* Mg3Zr4 (P63/m), Al substituting for Mg, 1 in 12: r²SCAN substitution energy -0.64 eV
* As8 Pd3 Rh1(0001) (#148), 6.9 Å film: SevenNet-0 (machine-learned potential) (remark: doubtful: the cells may differ in a second way, such as a distortion that only some of them made, so their differences needn't come from the stated change) surface energy 0.78 J/m2
* P1 Sc2 Se1 (#59): PBEsol calculated band gap 0.00 eV
* B2 La1 Ru2(010) (#70), 9.1 Å film: HSE06 (remark: doubtful: it includes the strain energy of another functional's geometry) surface energy 2.09 J/m2
* YScInN3 (Pmmn): HSE06 calculated widest gap near the Fermi level 2.279 eV, calculated gap between filled and empty levels 2.279 eV
* Fe10 Ga1 Sn5 (#71): r²SCAN (remark: doubtful: it includes the strain energy of another functional's geometry) energy of mixing from Fe5Ga3 and Fe5Sn3 in the Cmmm structure -9.553 meV/atom
* Cd2 P4 Sr3(010) (#12), 8.6 Å film: HSEsol calculated smallest direct gap 0.803 eV
* Br1 Cs1 F2 Sn1 (#8): r²SCAN calculated smallest direct gap 3.321 eV
* Ga1 Ni1 Zr4 (#124): WC density of states within about 0.4 eV of the Fermi level 1.278 states/eV per atom
* Sn3P4 (R-3m), neutral Sn vacancy (6-fold site), 28-atom cell, Sn-rich: PBEsol formation energy 2.24 eV
* F6 Ru1 Tl1 (#148), palladium-on-ruthenium substitution, 1 in 4: r2SCAN+rVV10 net spin moment of the cell 8 μB, largest spin moment on one atom 1.771 μB
* Fe1 Ge1 Hf1 (#129): PBEsol volume 15.3 Å³/atom
* Al1 Rh1 Ru1 Si1(110) (#216), 8.3 Å film: PET-MAD-S 1.6 (machine-learned potential) surface energy 1.96 J/m2
* Ge1 O4 Si1(001) (#113), 5.6 Å film: r2SCAN+D3(BJ) electron affinity 4.70 eV
* Ag4 Au1 In1(100) (#12), 13.0 Å film: PET-OMat-S (machine-learned potential) surface energy 0.82 J/m2
* Ag1 Co3 Ni2(11$\bar{2}$0) (#187), 7.6 Å film: r²SCAN surface energy 1.80 J/m2
* Mn2CoPtNi2Al2 (P-4m2), neutral Al-on-Pt antisite, 32-atom cell, from the pure elements: r²SCAN (remark: doubtful: it includes the strain energy of another functional's geometry) formation energy 1.46 eV
* InGa2AlP4 (I-4), Sn substituting for Al, 1 in 5: optPBE-vdW calculated widest gap near the Fermi level 1.423 eV, calculated gap between filled and empty levels 0.000 eV
* As1 Ca2 Mg1 P1(010) (#36), 7.9 Å film: r²SCAN ionization potential 3.41 eV
* Ag1 Cu1 Pt2 Sc4 (#166), neutral copper vacancy, 32-atom cell: r²SCAN density of states within about 0.4 eV of the Fermi level 0.649 states/eV per atom
* AlB$_2$ (aluminium diboride), slab cut parallel to the (10$\bar{1}$1) plane, about 10 Å thick, with Ti for the outermost Al: PBEsol+DMFT calculated band gap 0.00 eV
* B2 P1 V5 (#140), neutral vanadium on the phosphorus site, 32-atom cell: HSE06 density of states within about 0.4 eV of the Fermi level 0.307 states/eV per atom
* Mo1 S4 Te4 W3 (#8), two-dimensional crystal, 1 layer: rVV10 electron affinity 3.92 eV
* cubic cerium(IV) oxide(111), 9.3 Å film: HSEsol ionization potential 7.29 eV [observed: CeO2 (Fm-3m): ionisation energy = 7.55 eV (film, (111) face, photoelectron spectroscopy)]
* Al1 Ga1 Lu2 Se2 Te6 Zn2 (#1): HSE12 (remark: doubtful: it includes the strain energy of another functional's geometry) energy of mixing from ZnLuAlSeTe3 and ZnLuGaSeTe3 in the P1 structure -0.005 meV/atom
* Zr2Ti2SeS7 (Cm): SOGGA11 (remark: doubtful: it includes the strain energy of another functional's geometry) formation energy -1.34 eV/atom
* Al3 Cu4 (#160): r²SCAN volume 13.2 Å³/atom
* K1 Te2 Zr1(11$\bar{2}$0) (#160), 8.1 Å film: HSE06 work function 3.34 eV
* Sc4Rh2AuCu (R-3m), (10-10) surface, 5.3 Å film: HSE06 density of states within about 0.2 eV of the Fermi level 0.612 states/eV per atom
* Ag4 Mg1 Pd5(110) (#123), 6.7 Å film: HSE06 calculated band gap 0.00 eV
* Sn3 Te10 V2 (#12): HSE06 (remark: doubtful: it includes the strain energy of another functional's geometry) formation energy -0.25 eV/atom
* Pt2 Se2 Y7 (#44): r²SCAN volume 25.6 Å³/atom